DFT results

Q: What does PBEsol give for magnesium tin nitride (P$\bar{6}$m2, hexagonal)?
A: The enthalpy of formation is -0.30 eV/atom.

Q: What does CHGNet 0.3.0 (machine-learned potential) give for V2RuFe (P4/mmm) (+1.6% biaxial strain in the (100) plane, other dimensions held)?
A: The energy relative to the unstrained structure is 7.767 meV atom⁻¹ and the average in-plane stress (σ$_{xx}$ + σ$_{yy}$)/2 (tensile > 0) is 5.757 GPa.

Task: estimate the PBEsol result for the potassium copper chromium oxide K$_3$CuCr$_2$O$_8$ (P$\bar{3}$m1, trigonal).
Answer: mass density 3.418 g/cm3, mean nearest-neighbour distance 1.911 angstrom, lattice constant a 5.614 angstrom, c lattice constant 7.348 angstrom and mean distance d$_{avg}$ of the 6 nearest atoms from the Cu site 2.124 angstrom

Q: What does PBE give for Ga5AlP4As2 (P3m1) (-1.6% uniaxial strain along [11-20])?
A: The directionally averaged hole effective mass (harmonic mean) is 0.173 m_0, the energy relative to the unstrained structure is 2.070 meV atom⁻¹ and the uniaxial stress σ (positive in tension) is -1.819 GPa.

Task: estimate the PBEsol result for Cs$_2$YAsSe (P$\bar{6}$m2, hexagonal) (uniaxial strain ∥ [11$\bar{2}$0]: +2.4%, transverse dimensions constant).
Answer: energy relative to the unstrained structure 2.832 meV atom⁻¹ and uniaxial stress σ (positive in tension) 0.911 GPa

Task: estimate the SevenNet-0 (machine-learned potential) result for the magnesium gadolinium germanide MgGd$_2$Ge$_2$ (P4/mbm, tetragonal) (-0.5% (100) biaxial strain).
Answer: volume 23.1 Å^3/atom
As measured, unstrained MgGd2Ge2 (P4/mbm) has a volume of 22.77 Å³/atom (diffraction).

Task: estimate the LDA result for CaPb$_2$ intermetallic (P6$_3$/mmc, hexagonal) (-2% (0001) biaxial strain).
Answer: electronic density of states near the Fermi level (within about 0.2 eV) 0.501 states/eV per atom, energy relative to the unstrained structure 9.685 meV atom⁻¹ and average in-plane stress (σ$_{xx}$ + σ$_{yy}$)/2 (tensile > 0) -2.452 GPa

Q: What does B3LYP give for zinc-blende cadmium(II) telluride (+1% (110) biaxial strain)?
A: The calculated bandgap energy is 1.79 eV.
In experiments on unstrained CdTe (sphalerite, F-43m), the band gap is 1.5 eV (at Γ).

Task: estimate the PBEsol result for IrNi$_3$Ge$_2$Si$_2$ (Pm, monoclinic) (+1% (001) biaxial strain).
Answer: calculated bandgap energy 0.00 eV

Q: What does LDA+U give for the lanthanum iron aluminum oxide La$_2$FeAlO$_6$ (R$\bar{3}$, rhombohedral) (remark: not the ground state)?
A: The net magnetization is 0.50 Bohr magnetons per atom.

Task: estimate the GLLB-SC result for SnF$_2$Br$_2$ (Cmmm, orthorhombic) (+1.2% (010) biaxial strain).
Answer: average electron effective mass 0.48 m_0

Task: estimate the PET-OMAD-S (machine-learned potential) result for alpha-elemental tin (Fd$\bar{3}$m, cubic) (uniaxially strained by +0.8% along [001]).
Answer: energy relative to the unstrained structure 0.262 meV atom⁻¹ and uniaxial stress σ (positive in tension) 0.304 GPa